DFT results

At the DFT (r2SCAN) level, β-Nb2C in P-31m, trigonal (under +2.25% shear between [11-20] and [1-100]) shows an avg. NN distance r_NN of 2.177 Å, a minimum distance from Nb to its nearest neighbors of 2.171 Å and a d_max from Nb to its first coordination shell of 2.226 Å.
At the DFT-PBEsol level, Co21NiPt2 in Immm, orthorhombic shows a net spin moment of 1.48 μB/atom.
According to HSE06+D3(BJ), C10H8Br2Fe in P21 (at 4 GPa) (remark: without LO-TO splitting) has an ω_max(Γ) of 3322 cm^-1. Measurements on C10H8Br2Fe (P21) at ambient pressure find a highest zone-centre phonon of 3110 cm⁻¹ (powder, 295 K, FTIR in KBr pellet).
At the HSEsol level, PbH3Br in Cmc21, orthorhombic shows an effective mass of electrons of 0.37 m_0.
According to SCAN, Ca2Ag in P-62m, hexagonal (remark: doubtful: it includes the strain energy of another functional's geometry) has a formation energy per atom of -0.28 eV/atom.
At the LAK level, Pd5Ge in Cmme shows a computed E_gap of 0.00 eV.
According to PBEsol+U, ScNi2TaO6 in R3, rhombohedral has a largest local spin magnetic moment μ_spin of 1.771 μ_B.
At the AM05 level, HfTaNb2W4 in C2/m, monoclinic shows a computed E_gap of 0.00 eV.
According to DFT (LDA), Rb2FeF5 in P4/mmm, tetragonal (uniaxially strained by +3% along [001]) has a net spin moment of 0.00 μB/atom.
According to hybrid DFT (HSE06), AgCu2In5 in Cm, monoclinic (remark: doubtful: the k-mesh, or the interpolation on it, may be too coarse) has a N(E) within ~0.2 eV of E_F of 0.291 states/eV per atom.
According to hybrid DFT (HSE06), Ru3RhCo6 in P3m1, trigonal (uniaxially strained by +3% along [1-100]) (remark: doubtful) has a net spin moment of 1.52 μB/atom.
According to WC, Ag2GaBSe4 in Ama2, orthorhombic (remark: doubtful: it includes the strain energy of another functional's geometry) has an energy relative to the I-4 ordering of 70.53 meV per atom.
At the DFT (r2SCAN) level, Pt4Co4Al in I4/mmm, tetragonal shows a computed E_gap of 0.00 eV.
According to mBJ, CsRbLi2SnO4 in P-1, triclinic (remark: doubtful) has a m_h* (harmonic average over directions) of 5.210 m_0.
According to SOGGA11-X, Ca4Bi2O in I4/mmm, tetragonal (ε_biax = +3% in the (100) plane) has a computed direct gap E_g,dir of 2.839 eV.
According to DFT-PBEsol, O3-NaScO2 in R-3m has an effective mass of electrons of 1.11 m_0.
At the PBEsol+U+SOC level, TmMn2Ge2 in I4/mmm, tetragonal shows a computed E_gap of 0.00 eV.
According to DFT (LDA), Ti2Co4InAl in P4/mmm, tetragonal (remark: doubtful: it includes the strain energy of another functional's geometry) has a formation energy per atom of -0.40 eV/atom.
At the DFT (r2SCAN) level, Ti7Cu in I4/mmm, tetragonal shows a ρ_calc of 5.023 g/cm³, an avg. NN distance r_NN of 2.834 Å, an a-axis lattice constant of 4.020 Å, a c of 16.31 Å and an avg. NN distance at the Ti site (8 neighbors) of 2.843 Å.
At the DFT (r2SCAN) level, Cu2InBi3 in Amm2, orthorhombic shows an average volume per atom of 24.5 Å³/atom.
According to r2SCAN+D3(BJ), C20H20AsF6O4S12 in P-1, triclinic (at p = 4 GPa) (remark: without LO-TO splitting) has an ω_max(Γ) of 3211 cm^-1.
At the MACE-MPA-0 (machine-learned potential) level, Ag5CuO2Te in P4/mmm, tetragonal shows a formation energy per atom of -0.13 eV/atom.
At the hybrid DFT (HSE06) level, AgAlHBr3 in P1, triclinic shows a computed direct gap E_g,dir of 5.216 eV.
According to PET-OMat-S (machine-learned potential), TaSiAs in P3112 has a formation energy per atom of -0.22 eV/atom.
At the MS1 level, CaSF6 in C2/m, monoclinic (remark: doubtful) shows a m_h* (harmonic average over directions) of 2.067 m_0.
At the MEAM (force field) level, AlNi in C2/m, monoclinic (ε_biax = -1.5% in the (001) plane) (remark: doubtful: it relaxed to a cell whose proportions differ from the given one's by over 8%) shows an E(ε) − E(0) of 5.120 meV per atom and a direction-averaged in-plane stress σ_ip (positive for tension) of -4.304 GPa.
According to DFT (r2SCAN), EuCu2Al3 in P6/mmm has a formation energy per atom of -0.42 eV/atom.
According to AM05, PdAuSn in F-43m, cubic has an average volume per atom of 20.4 Å³/atom.
At the PBEsol+DMFT level, Cr5NiTe8 in P2/m, monoclinic (-1.5% equibiaxial strain in (001), other strain components zero) shows a computed E_gap of 0.00 eV.
At the DFT (LDA) level, Mn4N in Pm-3m, cubic (uniaxially strained by +0.8% along [111]) shows a net spin moment of 0.33 μB/atom. Experimentally, unstrained Mn4N (Pm-3m) has a saturation moment per atom of 0.2 μB.
According to r2SCANh, Bi2YInO6 in Pc, monoclinic (ε_biax = +2.4% in the (001) plane) has a computed E_gap of 4.09 eV.
According to r2SCAN+rVV10, CrFCl2 in Immm (-1% biaxial strain in the (001) plane) (remark: doubtful) has an effective mass of electrons of 1.22 m_0.